DFT results

DFT (r2SCAN) run on Sn2SO5 (P-421c) finished: heat of formation = -1.5 eV/atom
MACE-MPA-0 (machine-learned potential) run on MgSc3S (magnesium scandium sulfide) (Cmmm) finished: heat of formation = -0.7 eV/atom
r2SCAN+rVV10 run on MgCeRu2P2 (magnesium cerium ruthenium phosphide) (P-3m1) finished: heat of formation = -0.8 eV/atom
PET-MAD-S 1.6 (machine-learned potential) run on Ba2Ca2Ag4BiSb3 (Cm) finished: heat of formation = -0.8 eV/atom
mBEEF run on rhombohedral KNbO3 (R3m) finished: heat of formation = -2.8 eV/atom; vs experimental value: KNbO3 (orthorhombic perovskite, Amm2): formation enthalpy -1336 kJ/mol (powder, 298 K, oxide melt solution calorimetry with thermochemical cycle)
SCAN run on NiSi2P3 (Cm) finished: heat of formation = -0.3 eV/atom
hybrid DFT (HSE06) run on HgSnS2 (mercury tin sulfide) (Amm2) (remark: doubtful: it includes the strain energy of another functional's geometry) finished: heat of formation = -0.1 eV/atom
DFT (r2SCAN) run on InCoF6 (R-3) finished: heat of formation = -2.4 eV/atom
hybrid DFT (HSE06) run on ZrCrAs (zirconium chromium arsenide) (Pnma) finished: heat of formation = -0.8 eV/atom
DFT (r2SCAN) run on PbLaAlS4 (lead lanthanum aluminum sulfide) (P2_1/m) finished: heat of formation = -1.5 eV/atom
r2SCAN+D3(BJ) run on o-silicon phosphide finished: heat of formation = -0.2 eV/atom; vs experimental value: formation enthalpy -62 kJ/mol (298 K, relative to white phosphorus)
hybrid DFT (HSE06) run on CaLa5S8 (I-4) finished: heat of formation = -2.4 eV/atom
SevenNet-0 (machine-learned potential) run on NbWRu2Co2 intermetallic (Imm2) finished: heat of formation = -0.1 eV/atom
DFT-PBEsol run on CsCl-type CdLa finished: heat of formation = -0.3 eV/atom
DFT (r2SCAN) run on Ti3CoPt2Si3 (titanium cobalt platinum silicide) (P3m1) finished: heat of formation = -0.5 eV/atom
PET-OMat-S (machine-learned potential) run on V5Ga2C3 (R-3m) finished: heat of formation = -0.5 eV/atom
DFT (r2SCAN) run on CoInRu4 (Pm) (remark: doubtful: it includes the strain energy of another functional's geometry) finished: heat of formation = 0.2 eV/atom
DFT-PBEsol run on La2Ir4GeSi3 (P-4m2) finished: heat of formation = -1.0 eV/atom
DFT-PBEsol run on Au2CuGa intermetallic (P4/mmm) finished: heat of formation = -0.1 eV/atom
DFT (r2SCAN) run on calcium zirconate (P4/mbm) finished: heat of formation = -3.6 eV/atom; vs experimental value: CaZrO3 (Pnma): formation enthalpy -1766.9 kJ/mol, or -3.6625 eV/atom (298 K)
PBE+U run on CuMn2Co3O8 (copper manganese cobalt oxide) (R-3m) finished: heat of formation = -1.5 eV/atom
DFT (LDA) run on Fe5Mn3 intermetallic (I4/mmm) (remark: doubtful: it includes the strain energy of another functional's geometry) finished: heat of formation = 0.1 eV/atom
DFT-PBEsol run on Ta3Mn5Co3Zn intermetallic (P3m1) finished: heat of formation = -0.2 eV/atom
SCAN run on SnSi2O6 (C222), P2-type order, 67% pairs of dissimilar atoms (remark: doubtful: it includes the strain energy of another functional's geometry) finished: heat of formation = -2.5 eV/atom
DFT-PBEsol run on LaZnSn2 intermetallic (P2_1/m) finished: heat of formation = -0.5 eV/atom
DFT (LDA) run on Sn5C4O (R-3m) (remark: doubtful: it includes the strain energy of another functional's geometry) finished: heat of formation = 0.7 eV/atom
DFT (LDA) run on SrPtZnAs2 (strontium platinum zinc arsenide) (I-4m2) (remark: doubtful: it includes the strain energy of another functional's geometry) finished: heat of formation = -0.6 eV/atom
hybrid DFT (HSE06) run on Rb2AuCuTe2 (rubidium gold copper telluride) (C2/m) finished: heat of formation = -0.8 eV/atom
MACE-MPA-0 (machine-learned potential) run on Mn5Ga2Al intermetallic (I4/mmm) (remark: not the ground state) finished: heat of formation = -0.1 eV/atom
AM05 run on MgZr3As (magnesium zirconium arsenide) (Pm-3m) finished: heat of formation = -0.1 eV/atom
DFT-PBEsol run on Cd3HgS3Se (P4/mmm) finished: heat of formation = -0.4 eV/atom
DFT-PBEsol run on Co3RuAl2 intermetallic (Cm) finished: heat of formation = -0.2 eV/atom